DFT results

Compound, Space group, Functional, Volume [Å³ per atom], experiment
BaPd, "P6₃/mmc, hexagonal", r²SCAN, 38.8, -
Nb₁₁WB₁₂, "Amm2, orthorhombic", r²SCAN, 11.3, -
SrLa3Al4O12, Im-3m, r²SCAN, 10.9, -
ZrSi₂, "P6₂22, hexagonal", r2SCAN+rVV10, 16.5, ZrSi2 (Cmcm): volume 16.79 Å³/atom (diffraction)
LaNb₄C₄, "I4/m, tetragonal", r²SCAN, 14.3, -
ScF3, Pm-3m, HSE, 16.4, "volume 16.15 Å³/atom (300 K, diffraction)"
Cs₂HgSnS₄, "P2/c, monoclinic", r2SCAN+rVV10, 33.1, -
La₈PdGe₅, "I4̄, tetragonal", r²SCAN, 29.3, -
Cs₆SbTe₅O₁₁F₇, "P1, triclinic", r2SCAN+rVV10, 21.4, -
KSr2GdSn12O16, P3, r²SCAN, 18.5, -
AgB₃O₅, "P6̄2c, hexagonal", r²SCAN, 12.9, -
CdGaAlGeP₄, "I4̄, tetragonal", r²SCAN, 21.4, -
Ca2Fe2O5, Cmc21, r2SCAN+U, 11.6, Ca2Fe2O5 (Pnma): volume 12.40 Å³/atom (diffraction)
Ba₃CrN₃, "P6₃/m, hexagonal", r²SCAN, 23.4, -
LaPd₃Si₂, "P6/mmm, hexagonal", r²SCAN, 17.8, -
Sr₆Mg₂Sb₂Te₅, "P3̄m1, trigonal", r2SCAN+rVV10, 34.9, -